Calculated properties

At the PBEsol level, orthorhombic ZrNiSi2 (Pmn21) (-0.75% biaxial strain parallel to (100)) shows a longest Zr–neighbour distance in the first coordination sphere of 3.387 angstrom and an ε_zz (z normal to the (100) plane) of 0.642 %.

At the PBE level, FeBiAsS (P4/nmm) shows a formation energy from the elements of 0.10 eV atom⁻¹.

According to MACE-MPA-0 (machine-learned potential), trigonal Sr3ZrTiRuO9 (P3m1) has a cell volume per atom of 13.2 Å³ per atom.

According to PBEsol, calcite-type GaBO3 (R-3c) (-1.5% uniaxial strain along [1-100]) has a cell volume per atom of 8.6 Å³ per atom. As measured, unstrained GaBO3 (R-3c) has a volume of 8.53 Å³/atom (100 K, diffraction).

According to PBE, body-centered cubic gold has an average v_F of 13.98 10⁵ m/s.

At the MACE-MPA-0 (machine-learned potential) level, tetragonal ordered AlAs0.5Sb0.5 (P-4m2) shows a bulk modulus of 60 GPa.

At the PET-OMat-S (machine-learned potential) level, hexagonal MnFeGe2 (P6/mmm) (+1% biaxial strain in (0001), no Poisson relaxation) shows a strain energy per atom of 3.083 meV atom⁻¹ and a direction-averaged in-plane stress σ_ip (positive for tension) of 3.293 GPa.

According to PBE+D3(BJ), GaTaAs2Br2 (Pm) (at 1.5 GPa) has a longest Ta–neighbour distance in the first coordination sphere of 2.927 angstrom and a relative volume change of -3.962 %.

According to HSE06, trigonal Cu2GaAlO4 (P-3m1) has a calculated lowest direct bandgap of 4.078 eV.

According to SCAN, tetragonal Si2GeC (P-4m2) has a near-Fermi-level density of states (DOS, window half-width ≈ 0.2 eV) of 0.166 states/eV per atom and an average v_F of 4.685 10⁵ m/s.

According to PBE, trigonal In3PAs2 (P3m1) (remark: doubtful: the k-mesh, or the interpolation on it, may be too coarse) has a G_Hill of 21.41 GPa, a VRH-averaged elastic modulus E of 56.40 GPa, a C11 of 81.29 GPa, a C12 of 44.64 GPa, a Poisson's ratio from the Hill-averaged bulk and shear moduli of 0.317 and a Vickers hardness H_V from an empirical formula of 3.233 GPa.

According to PBEsol, fcc copper has a C44 of 91.33 GPa, a Poisson's ratio from the Hill-averaged bulk and shear moduli of 0.342, a longitudinal wave speed c_L in a polycrystal of 5.129 km s⁻¹, a S-wave velocity of the polycrystalline material of 2.516 km s⁻¹ and a Θ_D (elastic) of 373.2 K. In experiments on it, the C44 is 75.5 GPa (fcc, single crystal, 298 K), the Poisson's ratio is 0.35 (annealed), the longitudinal speed of sound is 4760 m/s (298 K, annealed), the transverse speed of sound is 2.325 km/s (polycrystal, 295 K) and the Debye temperature is 343 K (compiled low-temperature limit).

At the MACE-MPA-0 (machine-learned potential) level, Zr2HfSiO8 (I-4m2) shows a formation energy from the elements of -3.26 eV atom⁻¹.

According to RPBE, an atomically thin sheet of ordered Hf0.6Zr0.4S2 (uniaxial ε = +1.5% along the shortest lattice translation) has a directionally averaged hole effective mass (harmonic mean) of 0.265 mₑ.

According to LDA, 2H β-gallium selenide (+1% biaxial strain parallel to (0001)) has a cell volume per atom of 23.9 Å³ per atom. When unstrained GaSe (P63/mmc) is measured, the volume is 24.24 Å³/atom (diffraction).

At the r2SCAN level, an atomically thin sheet of WVS2Te2 (under an in-plane biaxial strain of +3%) (remark: doubtful) shows a near-Fermi-level density of states (DOS, window half-width ≈ 0.2 eV) of 0.332 states/eV per atom and a spin polarization near the Fermi level of -36.28 %.